Calculated properties

We ran DFT-PBEsol on ZnTiN2 in I-42d and found that its lowest optical phonon frequency at Γ (imaginary shown as negative) is 151.7 cm^-1, its direction-averaged optical dielectric constant is 8.170, its long-wavelength index of refraction (isotropic average) is 2.858 and its signed birefringence (nε − nω) is 0.096. When MoBr6 in R-3 (at 2 GPa) is calculated with rVV10, the lowest optical phonon frequency at Γ (imaginary shown as negative) is 58.61 cm^-1. We ran AM05 on CdCa4Ba in P4/mmm, no. 123 (-1.5% biaxial strain in the (001) plane) and found that its lowest optical phonon frequency at Γ (imaginary shown as negative) is 40.56 cm^-1. When beta1-Cu3Al in Fm-3m (-0.75% uniaxial strain along [111]) is calculated with DFT-r2SCAN, the lowest optical phonon frequency at Γ (imaginary shown as negative) is 164.1 cm^-1. When Zr3SeS5 in R3, no. 146 (-0.5% biaxial strain in the (0001) plane) is calculated with r²SCAN+D3(BJ), the lowest optical phonon frequency at Γ (imaginary shown as negative) is 65.98 cm^-1. When La4Hg3Ga in R-3m is calculated with PET-OMAD-S (machine-learned potential), the lowest optical phonon frequency at Γ (imaginary shown as negative) is 30.15 cm^-1. We ran DFT-PBEsol on GaTlRb2Se6 in Cm, no. 8 (remark: doubtful: differences from other cells or methods may come from unequal k-meshes, smearings or other settings) and found that its lowest optical phonon frequency at Γ (imaginary shown as negative) is -85.22 cm^-1. Measurements on unstrained Si (Ia-3) find a thermal conductivity of 20 W/(m K) (polycrystal, 300 K, measured total). When elemental silicon-III (-2% biaxial strain in the (001) plane) is calculated with DFT-PBEsol (remark: metallic, and in good metals electrons carry most of the heat; the lattice part leaves out scattering by electrons, so may be too high), the lowest optical phonon frequency at Γ (imaginary shown as negative) is 141.0 cm^-1, the average lattice thermal conductivity at 300 K is 7.589 W/m·K and the isotropic average of the lattice thermal conductivity tensor at 300 K in the absence of isotopic disorder is 7.649 W/m·K. We ran HSE03 on InZn3LaBa in P3m1, no. 156 and found that its lowest optical phonon frequency at Γ (imaginary shown as negative) is 41.31 cm^-1. When Ag5Sr in F-43m, no. 216 (at 1 GPa) is calculated with DFT-r2SCAN, the lowest optical phonon frequency at Γ (imaginary shown as negative) is 51.61 cm^-1. We ran HSEsol on hcp Co in P63/mmc (remark: doubtful: the result may have an error that comes from the set-up or the analysis) and found that its lowest optical phonon frequency at Γ (imaginary shown as negative) is -667.5 cm^-1. When CoNi3Ga4Ge4 in I-42m (-2.4% uniaxial strain along [110]) is calculated with DFT-PBEsol, the lowest optical phonon frequency at Γ (imaginary shown as negative) is 89.49 cm^-1. When InFrTe2 in P6_3/mmc, no. 194 is calculated with DFT-r2SCAN, the lowest optical phonon frequency at Γ (imaginary shown as negative) is 23.99 cm^-1. When GeAs2Te4 in R-3m (+2.4% biaxial strain in the (0001) plane) is calculated with DFT (LDA), the lowest optical phonon frequency at Γ (imaginary shown as negative) is -68.80 cm^-1. In experiments on SnPd2Y (Fm-3m) at ambient pressure, the electron–phonon coupling constant is 0.7 (polycrystal, by McMillan's formula, inverted McMillan formula from Tc and the Debye temperature). We ran DFT-PBEsol on SnPd2Y in Fm-3m, no. 225 (at 7.5 GPa) and found that its lowest optical phonon frequency at Γ (imaginary shown as negative) is 84.62 cm^-1, its electron-phonon mass enhancement parameter λ is 0.988 and its electronic mean free path at T = 300 K is 2.745 nm. We ran DFT-r2SCAN on SnCaSeO6 in P312, no. 149 and found that its lowest optical phonon frequency at Γ (imaginary shown as negative) is 130.6 cm^-1, its direction-averaged optical dielectric constant is 3.440 and its long-wavelength index of refraction (isotropic average) is 1.855. We ran DFT-r2SCAN on RbKSe in P42/mmc and found that its lowest optical phonon frequency at Γ (imaginary shown as negative) is 61.16 cm^-1, its average lattice thermal conductivity at 300 K is 1.410 W/m·K, its lattice thermal conductivity perpendicular to the c axis at 300 K is 1.449 W/m·K, its lattice thermal conductivity κL along c at 300 K is 1.330 W/m·K and its isotropic average of the lattice thermal conductivity tensor at 300 K in the absence of isotopic disorder is 1.416 W/m·K. When BiCa2SbO6 in R-3, no. 148 (on the lattice of Ba2BiSbO6) is calculated with MACE-MPA-0 (machine-learned potential), the lowest optical phonon frequency at Γ (imaginary shown as negative) is 55.42 cm^-1. We ran DFT-r2SCAN on Pt3RuSr8 in Pm-3m, no. 221 and found that its lowest optical phonon frequency at Γ (imaginary shown as negative) is -34.06 cm^-1. When Rb4HCl2Br in P2/m is calculated with PET-OMAD-S (machine-learned potential), the lowest optical phonon frequency at Γ (imaginary shown as negative) is 33.84 cm^-1. We ran DFT-PBEsol on SrLuPt2Ga2 in P-3m1 and found that its lowest optical phonon frequency at Γ (imaginary shown as negative) is 70.23 cm^-1, its 300 K lattice-scattering resistivity in the basal plane is 17.63 micro-ohm cm, its phonon-limited electrical resistivity ρc at 300 K is 61.11 micro-ohm cm, its electron-phonon mass enhancement parameter λ is 0.475 and its electronic mean free path at T = 300 K is 5.749 nm. When W5V3 in Im-3m, no. 229 (+1.5% biaxial strain in the (110) plane) is calculated with DFT-r2SCAN, the lowest optical phonon frequency at Γ (imaginary shown as negative) is 146.2 cm^-1. We ran DFT-HSE06 on Bi2O2S in Pnnm and found that its lowest optical phonon frequency at Γ (imaginary shown as negative) is 17.15 cm^-1. When unstrained LuTaO4 (M'-type fergusonite, P2/a, P2/c) is measured, the electronic permittivity is 4.18 (ceramic, 300 K, infrared reflectivity fit). When M'-LuTaO4 in P2/c (+2.4% biaxial strain in the (100) plane) is calculated with DFT-PBEsol, the lowest optical phonon frequency at Γ (imaginary shown as negative) is 68.60 cm^-1, the direction-averaged optical dielectric constant is 4.753 and the long-wavelength index of refraction (isotropic average) is 2.180. We ran rVV10 on 1T-silicon ditelluride in P-3m1, no. 164 (-2% uniaxial strain along [11-20]) and found that its lowest optical phonon frequency at Γ (imaginary shown as negative) is 77.44 cm^-1. We ran SevenNet-0 (machine-learned potential) on ZrCu2Na2Se4 in C2/m, no. 12 (on the lattice of Na2Cu2ZrS4) and found that its lowest optical phonon frequency at Γ (imaginary shown as negative) is 57.59 cm^-1. We ran PET-OMat-S (machine-learned potential) on GaIr2V in Fm-3m, no. 225 and found that its lowest optical phonon frequency at Γ (imaginary shown as negative) is 44.17 cm^-1. We ran DFT-PBEsol on RbCl2F in P4/mmm, no. 123 and found that its lowest optical phonon frequency at Γ (imaginary shown as negative) is 47.66 cm^-1, its direction-averaged optical dielectric constant is 3.217, its long-wavelength index of refraction (isotropic average) is 1.794 and its signed birefringence (nε − nω) is 0.869. We ran rev-vdW-DF2 on ordered Sb2Se2Te0.5S0.5 in P2/m, no. 10 (-1.5% biaxial strain in the (001) plane) and found that its lowest optical phonon frequency at Γ (imaginary shown as negative) is 22.09 cm^-1. We ran optPBE-vdW on BaCd2O3 in P-3m1 and found that its lowest optical phonon frequency at Γ (imaginary shown as negative) is 63.93 cm^-1. When ordered Sn0.125Ge0.75Si0.125 in I-4, no. 82 (+3% biaxial strain in the (001) plane) is calculated with SevenNet-0 (machine-learned potential), the lowest optical phonon frequency at Γ (imaginary shown as negative) is 63.65 cm^-1. When Ga2GeS in R-3m, no. 166 is calculated with DFT-PBEsol, the lowest optical phonon frequency at Γ (imaginary shown as negative) is 102.6 cm^-1.